First-principles data

Ti₃Sn (#63) | PBEsol+DMFT at 600 K with a fixed double counting, paramagnetic | DMFT-calculated electronic gap of the paramagnet 0.0 eV | mass renormalisation factor within DMFT 1.34 | DMFT electronic specific heat coefficient per formula unit 11.0 mJ/(mol K²) | largest single-axis instantaneous local moment from dynamical mean-field theory 1.70 μB | largest long-lived local moment of the paramagnet along a single axis from dynamical mean-field theory 0.28 μB
Sc12Co6Te (Im-3) | PBEsol+DMFT at 600 K with a fixed double counting, paramagnetic | DMFT-calculated electronic gap of the paramagnet 0.0 eV | mass renormalisation factor within DMFT 1.14 | DMFT electronic specific heat coefficient per formula unit 41.3 mJ/(mol K²) | largest single-axis instantaneous local moment from dynamical mean-field theory 1.40 μB | largest long-lived local moment of the paramagnet along a single axis from dynamical mean-field theory 0.14 μB
NbMn₂B₄ (#71) | PBEsol+DMFT at 600 K with a fixed double counting, paramagnetic | DMFT-calculated electronic gap of the paramagnet 0.0 eV | largest single-axis instantaneous local moment from dynamical mean-field theory 2.49 μB | long-time μ_loc (DMFT) 1.73 μB
WRu₅Si₄ (#123) | PBEsol+DMFT at 600 K with a fixed double counting, paramagnetic | DMFT-calculated electronic gap of the paramagnet 0.0 eV | mass renormalisation factor within DMFT 1.06 | DMFT electronic specific heat coefficient per formula unit 6.8 mJ/(mol K²) | DMFT instantaneous local magnetic moment 1.446 μB | long-time μ_loc (DMFT) 0.04 μB
Ti₂Cr₃Pt₃ (#47), j: 0.57, double counting: fixed, bands: r2scan, kelvin: 600 | r2SCAN+DMFT at 600 K with J = 0.57 eV and a fixed double counting, paramagnetic | DMFT-calculated electronic gap of the paramagnet 0.0 eV | largest long-lived local moment of the paramagnet along a single axis from dynamical mean-field theory 1.14 μB | largest single-axis instantaneous local moment from dynamical mean-field theory 2.267 μB
ZrNi₃P₂ (#12) | PBEsol+DMFT at 600 K with a fixed double counting, paramagnetic | DMFT-calculated electronic gap of the paramagnet 0.0 eV | mass renormalisation factor within DMFT 1.20 | DMFT electronic specific heat coefficient per formula unit 8.1 mJ/(mol K²) | largest single-axis instantaneous local moment from dynamical mean-field theory 0.99 μB | largest long-lived local moment of the paramagnet along a single axis from dynamical mean-field theory 0.07 μB
TlCrS2 (R3m) | PBEsol+DMFT at 600 K with a fixed double counting, paramagnetic | DMFT-calculated electronic gap of the paramagnet 0.3 eV | largest single-axis instantaneous local moment from dynamical mean-field theory 3.36 μB | long-time μ_loc (DMFT) 3.14 μB
Fe₃Co₄Ge (#123) | PBEsol+DMFT at 600 K with a fixed double counting, paramagnetic | DMFT-calculated electronic gap of the paramagnet 0.0 eV | largest single-axis instantaneous local moment from dynamical mean-field theory 2.76 μB | largest long-lived local moment of the paramagnet along a single axis from dynamical mean-field theory 2.50 μB
Ti₃Ge (#82) | PBEsol+DMFT at 600 K with a fixed double counting, paramagnetic | DMFT-calculated electronic gap of the paramagnet 0.0 eV | mass renormalisation factor within DMFT 1.23 | DMFT electronic specific heat coefficient per formula unit 14.2 mJ/(mol K²) | largest single-axis instantaneous local moment from dynamical mean-field theory 1.67 μB | largest long-lived local moment of the paramagnet along a single axis from dynamical mean-field theory 0.20 μB
BiMnVO5 (P-1), double counting: following, bands: pbesol, kelvin: 600 | PBEsol+DMFT at 600 K with no U on the anions, paramagnetic | DMFT-calculated electronic gap of the paramagnet 2.26 eV | largest long-lived local moment of the paramagnet along a single axis from dynamical mean-field theory 4.75 μB | largest single-axis instantaneous local moment from dynamical mean-field theory 4.78 μB [experiment: BiMnVO5 (P-1): band gap 1.8 eV (powder, diffuse reflectance)]
TiVGeC (P-3m1) | r2SCAN+DMFT at 600 K with a fixed double counting, paramagnetic | DMFT-calculated electronic gap of the paramagnet 0.0 eV | mass renormalisation factor within DMFT 1.15 | DMFT electronic specific heat coefficient per formula unit 3.8 mJ/(mol K²) | largest single-axis instantaneous local moment from dynamical mean-field theory 1.77 μB | largest long-lived local moment of the paramagnet along a single axis from dynamical mean-field theory 0.11 μB
Chevrel LiMo₆Se₈ | PBEsol+DMFT at 600 K with a fixed double counting, paramagnetic | DMFT-calculated electronic gap of the paramagnet 0.0 eV | mass renormalisation factor within DMFT 1.12 | DMFT electronic specific heat coefficient per formula unit 29.5 mJ/(mol K²) | largest single-axis instantaneous local moment from dynamical mean-field theory 1.73 μB | largest long-lived local moment of the paramagnet along a single axis from dynamical mean-field theory 0.10 μB [experiment: band gap 0 eV (a metal, no gap)]
ScZrFe4 (F-43m) | r2SCAN+DMFT at 600 K with a fixed double counting, paramagnetic | DMFT-calculated electronic gap of the paramagnet 0.0 eV | largest single-axis instantaneous local moment from dynamical mean-field theory 1.98 μB | largest long-lived local moment of the paramagnet along a single axis from dynamical mean-field theory 0.86 μB
V₃GeC₂ (#194), double counting: fixed, bands: r2scan, kelvin: 600 | r2SCAN+DMFT at 600 K with a fixed double counting, paramagnetic | DMFT-calculated electronic gap of the paramagnet 0.0 eV | mass renormalisation factor within DMFT 1.23
V₃Te₂ (#139) | PBEsol+DMFT at 600 K with a fixed double counting, paramagnetic | DMFT-calculated electronic gap of the paramagnet 0.0 eV | mass renormalisation factor within DMFT 1.47 | DMFT electronic specific heat coefficient per formula unit 17.4 mJ/(mol K²) | largest single-axis instantaneous local moment from dynamical mean-field theory 2.06 μB | largest long-lived local moment of the paramagnet along a single axis from dynamical mean-field theory 0.51 μB
Al₅TaN₆ (#12), u: 3.1, double counting: following, bands: r2scan, kelvin: 600 | r2SCAN+DMFT at 600 K with U = 3.1 eV, paramagnetic | DMFT-calculated electronic gap of the paramagnet 0.0 eV | largest long-lived local moment of the paramagnet along a single axis from dynamical mean-field theory 0.98 μB | largest single-axis instantaneous local moment from dynamical mean-field theory 1.824 μB